formula & symmetry & case & method & remark & result & measured \\
\hline
Zn$_{2}$AuHf$_{3}$ & P$\bar{3}$m1 & - & SevenNet-l3i5 (machine-learned potential) & - & E$_{f}$ -0.3 eV per atom & - \\
ScAlO3 & R3c & +3.6% uniaxial strain along [11-20], other dimensions held & MACE-MPA-0 (machine-learned potential) & - & E(ε) − E(0) 14.24 meV per atom; applied uniaxial stress (σ > 0 for tension) 12.32 GPa & - \\
InAl2As3 & P3m1 & - & GGA-PBE & - & mass density 4.281 g/cm³; mean nearest-neighbor separation 2.507 angstrom; lattice parameter along the a axis 4.157 angstrom; lattice parameter c 10.20 angstrom; As-site bond length averaged over the 4 nearest neighbours 2.549 angstrom & - \\
NbTiHf$_{2}$N$_{4}$ & Cmmm & - & TPSS & - & density of states within about 0.4 eV of the Fermi energy 0.397 states/eV per atom & - \\
rhombohedral perovskite cesium germanium bromide & - & -2% isotropic strain within the (0001) plane & GGA-PBE & - & E(ε) − E(0) 1.540 meV per atom; average in-plane stress (σ$_{xx}$ + σ$_{yy}$)/2 (tensile > 0) -0.326 GPa & - \\
1T-HfSe2 & P-3m1 & +0.5% biaxial strain in the (0001) plane & HSE & - & calculated E$_{g}$ (direct) 2.093 eV & unstrained HfSe2 (1T, P-3m1): smallest direct gap = 2.02 eV (reflectivity) \\
ZrS2 & - & sheet, +1.5% uniaxial strain along a shortest lattice vector & HSE & - & calculated E$_{g}$ (direct) 2.421 eV & - \\
Au3Sb & Pmm2 & - & GGA-PBEsol & - & mean atomic volume 19 Å3/atom & - \\
PdCuAl2 & P-3m1 & - & TPSS & - & density of states within about 0.2 eV of the Fermi energy 0.439 states/eV per atom; Fermi-surface average of v$_{F}$ 8.575 10⁵ m/s & - \\
In3NPAs & Imm2 & - & PET-OMAD-S (machine-learned potential) & - & mean atomic volume 22 Å3/atom & - \\
NbOSe & Cmmm & - & AM05 & - & density of states within about 0.2 eV of the Fermi energy 0.540 states/eV per atom & - \\
ordered GeS$_{0.5}$Se$_{0.25}$Te$_{0.25}$ & Pm & +3% isotropic strain within the (001) plane & DFT-LDA & - & electron effective mass 0.22 m0 & - \\
ZnHgMgTe$_{3}$ & P3m1 & - & PBE0@PBE & - & calculated E$_{gap}$ 1.7 eV & - \\
zirconium diselenide & - & two-dimensional (2D) nanosheet, uniaxial Δa/a$_{0}$ = -2.4%, with a the shortest lattice vector & PBE0@PBE & - & electron affinity 4.5 eV & - \\
AlBN$_{2}$ & P3m1 & P = 8 GPa & PET-OMat-S (machine-learned potential) & - & mean atomic volume 8 Å3/atom & - \\
LuLiO$_{2}$ & R$\bar{3}$m & - & GGA-PBEsol & without LO-TO splitting & ω$_{max}$(Γ) 510 cm⁻¹ & - \\
GaCu$_{2}$Ag & P4/mmm & +3% biaxial (001) strain at constant perpendicular cell length & r²SCAN & - & calculated E$_{gap}$ 0.0 eV & - \\
ordered MgSn$_{0.5}$Si$_{0.5}$N$_{2}$ & I$\bar{4}$ & - & GGA-PBEsol & - & C13 131.2 GPa; C33 185.5 GPa; C44 124.3 GPa & - \\
KZnP & P63/mmc & +2% biaxial strain in the (0001) plane & PBE+D4 & - & mean atomic volume 25 Å3/atom & unstrained KZnP (P63/mmc): volume = 24.48 Å³/atom (diffraction) \\
MoTi$_{2}$N$_{3}$ & P$\bar{3}$m1 & - & r²SCAN & - & mean atomic volume 10 Å3/atom & - \\
ordered In$_{0.75}$Ga$_{0.25}$As$_{0.5}$Sb$_{0.5}$ & P$\bar{4}$m2 & - & GGA-PBE & doubtful & Voigt–Reuss–Hill shear modulus 20.76 GPa; Hill-averaged Young's modulus 53.84 GPa; C11 69.56 GPa; C12 29.48 GPa; C13 33.04 GPa; C33 66.39 GPa & - \\
ordered Ta$_{0.5}$Nb$_{0.5}$SeSI$_{2}$ & - & two-dimensional (2D) nanosheet, uniaxial strain of +0.75% in the sheet plane, transverse to the shortest primitive vector & GGA-PBE & - & calculated E$_{gap}$ 1.4 eV & - \\
cadmium metastannate & C2/m & - & GGA-PBEsol & - & minimum optical phonon frequency ω$_{min}$ at the Γ point (imaginary modes negative) -83.76 cm⁻¹ & - \\
ordered Ge$_{0.25}$Si$_{0.75}$O$_{2}$ & C2/m & -1% isotropic strain within the (100) plane & revPBE+D3(BJ) & - & electron effective mass 0.45 m0 & - \\
ReTaSe$_{4}$ & - & two-dimensional (2D) nanosheet & r²SCAN & - & electron affinity 4.1 eV & - \\
Cr$_{6}$YGe$_{6}$ & P6/mmm & uniaxial [0001] strain of -0.5% & PET-OMAD-S (machine-learned potential) & - & mean atomic volume 14 Å3/atom & - \\
TiTaS$_{2}$Se$_{2}$ & P$\bar{6}$m2 & - & PBE+D3(BJ) & - & density of states within about 0.2 eV of the Fermi energy 0.482 states/eV per atom & - \\
Al$_{3}$AuHf$_{2}$ & R$\bar{3}$m & -1.2% isotropic strain within the (11$\bar{2}$0) plane & DFT-LDA & - & density of states within about 0.2 eV of the Fermi energy 0.685 states/eV per atom; E(ε) − E(0) 4.937 meV per atom; average in-plane stress (σ$_{xx}$ + σ$_{yy}$)/2 (tensile > 0) -4.032 GPa & - \\
TiSiC$_{2}$ & R3m & - & PET-OMat-S+D3(BJ) (machine-learned potential) & - & minimum optical phonon frequency ω$_{min}$ at the Γ point (imaginary modes negative) 145.9 cm⁻¹ & - \\
AlB2-type erbium disilicide & - & -1% isotropic strain within the (0001) plane & GGA-PBEsol & - & lattice parameter along the a axis 3.985 angstrom; lattice parameter c 3.840 angstrom; mass density 7.027 g/cm³; mean nearest-neighbor separation 2.533 angstrom; shortest Si–neighbor distance in the first coordination shell 2.301 angstrom; longest Si bond length in the first coordination shell 2.301 angstrom & unstrained ErSi2 (P6/mmm): density = 7.31 g/cm³ (X-ray density); unstrained ErSi2 (hexagonal, P6/mmm): a = 3.78 Å \\
Na3PS4 & I-43m & +4.5% uniaxial strain along [111] & optB88-vdW & - & E(ε) − E(0) -0.596 meV per atom; applied uniaxial stress (σ > 0 for tension) 0.191 GPa & - \\
Ga$_{2}$FeMn$_{5}$O$_{12}$ & Cm & - & r²SCAN & - & maximum site-projected spin moment 3.840 μB & - \\